First-principles data

* In₂NiY (No. 63): r2SCAN length of lattice vector a 4.304 Å, unit cell dimension b 10.46 Å, c-axis lattice parameter 7.316 Å, theoretical density 7.605 g/cm^3, mean nearest-neighbor separation 2.723 Å, smallest interatomic separation 2.649 Å [observed: a = 4.315, b = 10.42, c = 7.3 Å (diffraction, on the paper's own axes)]
* HfSc₄Mg₃ (No. 123): r2SCAN length of lattice vector a 3.261 Å, c-axis lattice parameter 17.61 Å
* Ti (P6/mmm), Co substituting for Ti (11-fold site), 1 in 36: r2SCAN length of lattice vector a 4.543 Å, c-axis lattice parameter 2.824 Å, average of the 11 shortest interatomic distances from the doping site 2.844 Å, relative change in mean atomic volume -1.114 %
* In₂Cs₂As₂S, (110) film, around 12 Å in thickness, indices relative to the ordered structure's axes: PBEsol length of lattice vector a 7.530 Å, unit cell dimension b 8.125 Å, mean nearest-neighbor separation 2.786 Å, thickness between the outermost atoms 11.79 Å
* In4P3As (I212121), S substituting for As, 1 in 4: r2SCAN length of lattice vector a 5.967 Å, unit cell dimension b 5.973 Å, c-axis lattice parameter 23.81 Å, average of the 4 shortest interatomic distances from the doping site 2.645 Å, relative change in mean atomic volume 0.421 %
* Al4CO4 (Cmc21), Pb substituting for Al (site 3 of 3), 3.12% Pb: HSE06 length of lattice vector a 5.775 Å, unit cell dimension b 8.560 Å, c-axis lattice parameter 9.136 Å, average of the 4 shortest interatomic distances from the doping site 2.248 Å, relative change in mean atomic volume 1.244 %
* Ni₅Pt₂Fe₂, (100) film, around 12 Å in thickness, indices relative to the ordered structure's axes: PBEsol length of lattice vector a 2.598 Å, unit cell dimension b 6.819 Å, mean nearest-neighbor separation 2.445 Å, thickness between the outermost atoms 10.36 Å
* In₄Se₃S (No. 156), Br_Se center (site 3 of 3), 8.33% Br substitution: r2SCAN+D3(BJ) length of lattice vector a 3.997 Å, c-axis lattice parameter 16.72 Å, average of the 3 shortest interatomic distances from the doping site 2.872 Å, relative change in mean atomic volume 0.497 %
* galena (PbS) (No. 225), Se_S center, 6.25% Se substitution: HSE06 length of lattice vector a 5.987 Å, average of the 6 shortest interatomic distances from the doping site 3.038 Å, relative change in mean atomic volume 0.936 %
* Al₂Ga₅As₇ (No. 44): r2SCAN length of lattice vector a 4.013 Å, unit cell dimension b 28.07 Å, c-axis lattice parameter 5.665 Å
* FeVO4 (I-4m2), N substituting for O, 1 in 16: PBEsol length of lattice vector a 5.737 Å, c-axis lattice parameter 8.002 Å, average of the 2 shortest interatomic distances from the doping site 1.716 Å, relative change in mean atomic volume -2.953 %
* ErNiAl (P-62m): PBEsol length of lattice vector a 6.905 Å, c-axis lattice parameter 3.757 Å, theoretical density 8.124 g/cm^3, mean nearest-neighbor separation 2.638 Å, smallest interatomic separation 2.497 Å [observed: a = 6.974, c = 3.801 Å (ZrNiAl type)]
* Ga₂Mo₃TiC₂ (No. 156), Nb_Mo center (site 2 of 3), site fraction 1/12: PBEsol length of lattice vector a 3.034 Å, c-axis lattice parameter 13.12 Å, average of the 3 shortest interatomic distances from the doping site 2.142 Å, relative change in mean atomic volume 0.580 %
* Ge₃STe₂ (No. 1): PBEsol length of lattice vector a 4.188 Å, unit cell dimension b 7.073 Å, c-axis lattice parameter 10.65 Å
* AlGaIn₂Sb₄ (No. 6): r2SCAN length of lattice vector a 7.784 Å, unit cell dimension b 4.494 Å, c-axis lattice parameter 14.91 Å
* NbTaV₂O₈ (No. 35): r2SCAN length of lattice vector a 6.613 Å, unit cell dimension b 6.618 Å, c-axis lattice parameter 6.057 Å
* Sn₃Ge₇Si₆ (No. 8), P_Ge center (site 2 of 7), site fraction 1/14: r2SCAN length of lattice vector a 26.60 Å, unit cell dimension b 4.056 Å, c-axis lattice parameter 7.065 Å, average of the 4 shortest interatomic distances from the doping site 2.558 Å, relative change in mean atomic volume -0.433 %
* Sn₃AuSb (No. 1): PBEsol length of lattice vector a 6.501 Å, unit cell dimension b 6.514 Å, c-axis lattice parameter 6.760 Å
* Pt2Ni8Ga (C2/m): r2SCAN length of lattice vector a 12.95 Å, unit cell dimension b 3.621 Å, c-axis lattice parameter 5.717 Å, theoretical density 11.98 g/cm^3, mean nearest-neighbor separation 2.479 Å, conventional unit cell angle β 106.0 deg
* Al2BP3 (Cm), Cd substituting for Al (site 1 of 4), 1 in 24: r2SCAN length of lattice vector a 19.00 Å, unit cell dimension b 3.600 Å, c-axis lattice parameter 6.437 Å, average of the 4 shortest interatomic distances from the doping site 2.455 Å, relative change in mean atomic volume 0.364 %
* Au3Ag (P-6m2): r2SCAN length of lattice vector a 2.889 Å, c-axis lattice parameter 9.715 Å, theoretical density 16.53 g/cm^3, mean nearest-neighbor separation 2.889 Å, smallest interatomic separation 2.889 Å
* orthorhombic RuB₂: r2SCAN length of lattice vector a 2.869 Å, unit cell dimension b 4.642 Å, c-axis lattice parameter 4.038 Å, theoretical density 7.577 g/cm^3, mean nearest-neighbor separation 1.932 Å, smallest interatomic separation 1.819 Å [observed: a = 2.865 Å (neutron powder diffraction, on the paper's own axes), density = 7.567 g/cm³ (X-ray)]
* MoTi₄C₅ (No. 166): r2SCAN length of lattice vector a 3.055 Å, c-axis lattice parameter 37.66 Å
* ScRbFr₂F₆ (No. 225), Ti_Sc center, site fraction 1/4: r2SCAN length of lattice vector a 9.422 Å, average of the 6 shortest interatomic distances from the doping site 1.988 Å, relative change in mean atomic volume -0.672 %